Compound  Space group  Case  Method  Remark  Result  expt.
Fe$_{2}$Co$_{2}$Pt$_{5}$Au$_{3}$  Cm, monoclinic  -  HISS  -  DOS near E$_{F}$ (about ±0.4 eV) 0.244 states/eV per atom; spin polarization around the Fermi energy -12.37 %; largest atomic spin magnetic moment 3.523 μ_B  -
Ba2CaCu2Tl2O8  I4/mmm  at 16 GPa  r2SCAN  -  DOS near E$_{F}$ (about ±0.4 eV) 0.145 states/eV per atom  -
MgHfZnCd  I4/mmm, tetragonal  -  r2SCAN  -  DOS near E$_{F}$ (about ±0.4 eV) 0.364 states/eV per atom; total energy with respect to the Pmmm-ordered phase -21.70 meV atom⁻¹  -
Y$_{9}$In$_{3}$O$_{2}$  P$\bar{3}$m1, trigonal  -  SOGGA11  -  DOS near E$_{F}$ (about ±0.4 eV) 0.800 states/eV per atom  -
Ba$_{2}$MnZn$_{2}$As$_{2}$O$_{2}$  I4/mmm, tetragonal  spins ferromagnetic  PBEsol+SOC  -  DOS near E$_{F}$ (about ±0.4 eV) 0.283 states/eV per atom; largest atomic spin magnetic moment 4.106 μ_B; highest atom-resolved orbital moment m$_{L}$ in absolute value 0.004 μ_B  -
CrPt9Au2  P4/mmm  on the lattice of CrPt9Cu2  r2SCAN  -  DOS near E$_{F}$ (about ±0.4 eV) 0.963 states/eV per atom; spin polarization around the Fermi energy 17.82 %; largest atomic spin magnetic moment 2.881 μ_B  -
Au$_{6}$Mn$_{5}$  Immm, orthorhombic  at 16 GPa  OFR2  -  DOS near E$_{F}$ (about ±0.4 eV) 0.492 states/eV per atom; spin polarization around the Fermi energy 5.43 %; largest atomic spin magnetic moment 3.705 μ_B  -
In$_{2}$GaAs$_{3}$  C2/m, monoclinic  -  vdW-DF-cx  -  DOS near E$_{F}$ (about ±0.4 eV) 0.314 states/eV per atom  -
Pd$_{5}$Ni$_{4}$  Immm, orthorhombic  no spin  PBEsol  -  DOS near E$_{F}$ (about ±0.4 eV) 2.132 states/eV per atom; energy with respect to the ferromagnetically initialized state 76.82 meV per Ni atom  -
Ag$_{3}$Ge  Pm$\bar{3}$m, cubic  -  HSE06  -  DOS near E$_{F}$ (about ±0.4 eV) 0.273 states/eV per atom  -
Ni$_{2}$MnSb  Pm$\bar{3}$m, cubic  -  PBEsol  -  DOS near E$_{F}$ (about ±0.4 eV) 0.585 states/eV per atom; spin polarization around the Fermi energy -0.98 %; largest atomic spin magnetic moment 3.513 μ_B  -
UPdAs$_{2}$  P4/nmm, tetragonal  -  r2SCAN  -  DOS near E$_{F}$ (about ±0.4 eV) 0.861 states/eV per atom; largest atomic spin magnetic moment 1.974 μ_B  ordered moment = 1.69 μB (for U, 8.7 K, neutron diffraction)
LiMg$_{3}$Hf$_{4}$Co$_{6}$  Pm, monoclinic  -  HISS  doubtful: the average over energy may be far from the value at the Fermi level itself, and can even change the other way  DOS near E$_{F}$ (about ±0.4 eV) 0.501 states/eV per atom  -
Nb$_{5}$MoC$_{3}$N$_{3}$  P3m1, trigonal  -  EV93  -  DOS near E$_{F}$ (about ±0.4 eV) 0.406 states/eV per atom  -
VW$_{4}$Ge$_{3}$  I4/mcm, tetragonal  +0.75% biaxial strain in the (001) plane  r2SCAN  doubtful: the average over energy may be far from the value at the Fermi level itself, and can even change the other way  DOS near E$_{F}$ (about ±0.4 eV) 0.496 states/eV per atom  -
LuTi$_{3}$N$_{4}$  P6$_{3}$/mmc, hexagonal  -  HSE06  -  DOS near E$_{F}$ (about ±0.4 eV) 0.291 states/eV per atom  -
Au$_{3}$SbO$_{4}$  P$\bar{4}$3n, cubic  -  vdW-DF-cx  -  DOS near E$_{F}$ (about ±0.4 eV) 0.542 states/eV per atom  -
Fe$_{2}$Rh$_{5}$Cu  I4/mmm, tetragonal  -  LDA  -  DOS near E$_{F}$ (about ±0.4 eV) 1.312 states/eV per atom; largest atomic spin magnetic moment 2.563 μ_B  -
MnIr3O8  R-3m  -  GAM  doubtful  DOS near E$_{F}$ (about ±0.4 eV) 0.629 states/eV per atom; spin polarization around the Fermi energy 28.98 %; largest atomic spin magnetic moment 3.386 μ_B  -
Mn$_{2}$Ru$_{5}$RhGa$_{4}$  Cm, monoclinic  +2% biaxial strain in the (010) plane  HSE06  not the ground state  DOS near E$_{F}$ (about ±0.4 eV) 0.355 states/eV per atom; spin polarization around the Fermi energy 31.10 %; largest atomic spin magnetic moment 3.882 μ_B  -
Cr4Ge2CN  P-3m1  spins ferromagnetic  r²SCAN+rVV10  -  DOS near E$_{F}$ (about ±0.4 eV) 0.594 states/eV per atom; spin polarization around the Fermi energy 31.52 %; largest atomic spin magnetic moment 2.644 μ_B  -
ZrVMo$_{2}$N$_{4}$  P2/m, monoclinic  P2/m order with 67% unlike pairs  N12  -  DOS near E$_{F}$ (about ±0.4 eV) 0.472 states/eV per atom  -
TiAlRu  Pmma, orthorhombic  -  HSE06  -  DOS near E$_{F}$ (about ±0.4 eV) 0.440 states/eV per atom  -
HfNi$_{6}$Ge$_{6}$  P6/mmm, hexagonal  +1.5% biaxial strain in the (0001) plane, other dimensions held  GAM  -  DOS near E$_{F}$ (about ±0.4 eV) 0.589 states/eV per atom; strain energy 6.137 meV atom⁻¹; half-trace of the in-plane stress tensor (compression negative) 5.212 GPa  -
Ge$_{5}$Si$_{10}$C  P3m1, trigonal  +1% biaxial strain in the (0001) plane  GFN1-xTB (tight binding)  -  DOS near E$_{F}$ (about ±0.4 eV) 0.160 states/eV per atom; strain energy 2.530 meV atom⁻¹; half-trace of the in-plane stress tensor (compression negative) 1.797 GPa  -
NiWSe$_{4}$  P2/c, monoclinic  +1.5% uniaxial strain along [100]  rMGGAC  doubtful: the run may have ended in a false, metastable or unconverged electronic or spin state  DOS near E$_{F}$ (about ±0.4 eV) 0.604 states/eV per atom  -
TaNb$_{2}$W$_{5}$  Cmmm, orthorhombic  -  PBEsol  -  DOS near E$_{F}$ (about ±0.4 eV) 0.513 states/eV per atom; total energy with respect to the I4/mmm-ordered phase -5.712 meV atom⁻¹  -
BaAg$_{2}$CuF$_{8}$  I$\bar{4}$, tetragonal  at 15 GPa  PBEsol  -  DOS near E$_{F}$ (about ±0.4 eV) 0.288 states/eV per atom; spin polarization around the Fermi energy 25.05 %; largest atomic spin magnetic moment 0.511 μ_B  -
UIrSi  Pnma, orthorhombic  +1.5% biaxial strain in the (001) plane  EV93  -  DOS near E$_{F}$ (about ±0.4 eV) 1.495 states/eV per atom; spin polarization around the Fermi energy 48.82 %; largest atomic spin magnetic moment 1.451 μ_B  -
V$_{2}$Sn$_{3}$S$_{2}$Se$_{8}$  P3m1, trigonal  on the lattice of Ta2Sn3S2Se8  TASK  -  DOS near E$_{F}$ (about ±0.4 eV) 0.385 states/eV per atom; spin polarization around the Fermi energy 72.53 %; largest atomic spin magnetic moment 1.810 μ_B  -
Al5Cd  Pmma  -  r²SCAN-L  -  DOS near E$_{F}$ (about ±0.4 eV) 0.382 states/eV per atom  -
TiV$_{2}$NbO$_{8}$  P2/m, monoclinic  -  MS-B86bl  -  DOS near E$_{F}$ (about ±0.4 eV) 0.313 states/eV per atom; spin polarization around the Fermi energy 96.19 %; largest atomic spin magnetic moment 1.416 μ_B  -